crystal, symmetry, case, method, remark, result, measured
OsTlO3 (osmium thallium oxide), R-3, -, HSE06, -, calculated Eg^dir 0.288 eV, -
LaSO, Cmce, -, r2SCAN, doubtful, directionally averaged hole effective mass (harmonic mean) 0.907 m_e, -
K2MgC2O6, R-3m, "sodium substitutional on magnesium, 1 of 4 replaced", WC, "doubtful: the moment doesn't fit the electron count, so bands are partly filled on this k-mesh", net spin magnetisation per cell 0.613 Bohr magnetons; maximum atom-resolved spin moment 0.029 Bohr magnetons, -
HBiSe2O6, Cmc21, -, SevenNet-l3i5+D3(BJ) (machine-learned potential), -, V/N 16.9 Å^3/atom, -
IrCo intermetallic, I41/amd, -, PBEsol, -, a 3.618 Å; c lattice constant 7.414 Å; ρ 17.19 g/cm^3; average nearest-neighbor distance ⟨dNN⟩ 2.558 Å; minimum nearest-neighbour distance 2.558 Å, -
Ru2PtGa3 intermetallic, P4/mmm, "neutral vacant gallium site (next to 6 Ga, 4 Pt and 4 Ru), supercell of 24 atoms", HSE06, -, N(E) within ~0.4 eV of EF 0.438 states/eV per atom, -
ZnMoF6 (zinc molybdenum fluoride), R-3, "(11-20)-oriented surface, 7.8 Å thick film", r²SCAN+rVV10, -, E_surf 0.73 J m-2, -
ordered Cs0.5K0.5CaBi, P4mm, -, r2SCAN, -, calculated band-gap energy 1.40 eV, -
LuMn2Ge2 (lutetium manganese germanide), I4/mmm, -, PBEsol+DMFT, -, calculated band-gap energy 0.00 eV, -
Pd3Cu2 intermetallic, P4/mmm, "(110)-oriented surface, 7.7 Å thick film", optB88-vdW, -, work function φ 5.20 eV, -
ordered W0.5Mo0.5SSe, Pmc21, "2D form, 1 monolayer", r²SCAN+D3(BJ), -, directionally averaged hole effective mass (harmonic mean) 0.489 m_e, -
V4CrFe3 intermetallic, P4/mmm, "neutral vacant vanadium site (8-fold site), supercell of 32 atoms", PBEsol, -, N(E) within ~0.4 eV of EF 1.055 states/eV per atom; near-EF spin polarization 10.42 %; maximum atom-resolved spin moment 0.412 Bohr magnetons, -
Y3Au2Al3 intermetallic, P31m, "palladium substitutional on gold, 1 of 6 replaced", HSE06, -, N(E) within ~0.4 eV of EF 0.472 states/eV per atom, -
TiRh5 intermetallic, Cmmm, "(100)-oriented surface, 7.6 Å thick film", r²SCAN+D3(BJ), -, E_surf 3.18 J m-2, -
SrIr5Zn7 intermetallic, C2, -, HISS, -, N(E) within ~0.4 eV of EF 0.333 states/eV per atom, -
CoSe (cobalt selenide), P-3m1, "phosphorus substitutional on selenium, 1 of 18 replaced", r²SCAN+rVV10, -, N(E) within ~0.4 eV of EF 0.918 states/eV per atom, -
Cu4CaCdSi2Te8, Amm2, -, r2SCAN, -, formation enthalpy -0.35 eV per atom, -
Hf2CuZn6 intermetallic, P-3m1, "neutral zinc antisite on the hafnium site, 27 atoms per supercell, pure elements as reference", r2SCAN, -, ΔEf 1.36 eV, -
ordered Hg0.4Zn0.6Se0.8Te0.2, Imm2, -, r2SCAN, doubtful: the gap is so narrow that the bands may be inverted, me* 0.04 m_e, -
ordered Zr1.5Ti0.5Ni2InSb, C2, -, PET-OMat-S (machine-learned potential), -, B0 117 GPa, -
FeIr2Ni8 intermetallic, C2/m, "(100)-oriented surface, 12.3 Å thick film", HSE06, doubtful: it includes the strain energy of another functional's geometry, E_surf 2.49 J m-2, -
PdAg3, P63/mmc, "(10-10) surface, 9.8 Å film", EAM (force field), -, E_surf 1.03 J m-2, -
ordered Zn0.75Hg0.25S0.75Te0.125Se0.125, Imm2, -, HSE06, -, ρ 5.418 g/cm^3; average nearest-neighbor distance ⟨dNN⟩ 2.397 Å; a 8.006 Å; b-axis length 8.028 Å; c lattice constant 11.37 Å; mean nearest-neighbour (NN) distance of selenium for a coordination number of 4 2.494 Å, -
SrPb3O4 (strontium lead oxide), Pm-3m, -, PBEsol, -, Debye temperature derived from elastic moduli 279.1 K, -
NiSi2, Fm-3m, -, r2SCAN, -, a 5.384 Å, a = 5.41 Å (C1 (CaF2 type))
Mg2YAs2, -, "(11-20) film, about 11 Å thick (on the ordered crystal's own axes), with In for the outermost Mg", TASK, -, N(E) within ~0.2 eV of EF 0.291 states/eV per atom, -
RbCdCrCl6 (rubidium cadmium chromium chloride), P312, "manganese substitutional on chromium, 1 of 6 replaced", r2SCAN, -, substitution energy E_sub 0.74 eV, -
YSi2, P6/mmm, "(10-11) surface, 7.8 Å film", HSE06, doubtful, work function φ 4.04 eV, YSi2 (phase not stated): work function = 3.2 eV (thermionic emission)
TaMo3Se6Te2, P1, "neutral molybdenum self-interstitial, supercell of 24 atoms", SG4, "doubtful: the cells may differ in a second way, such as a distortion that only some of them made, so their differences needn't come from the stated change", N(E) within ~0.4 eV of EF 0.297 states/eV per atom, -
MnP-type NiSi, Pnma, "neutral Si vacancy, 32-atom cell", PBEsol, -, N(E) within ~0.4 eV of EF 0.297 states/eV per atom, -
IrPt4Pd3 intermetallic, C2/m, "zinc substitutional on palladium (next to 4 Pd and 8 Pt), 1 of 12 replaced", r²SCAN+D3(BJ)-ATM, -, N(E) within ~0.4 eV of EF 1.276 states/eV per atom, -
Er, P63/mmc, -, PBEsol, -, V/N 30.7 Å^3/atom, volume = 30.64 Å³/atom (diffraction)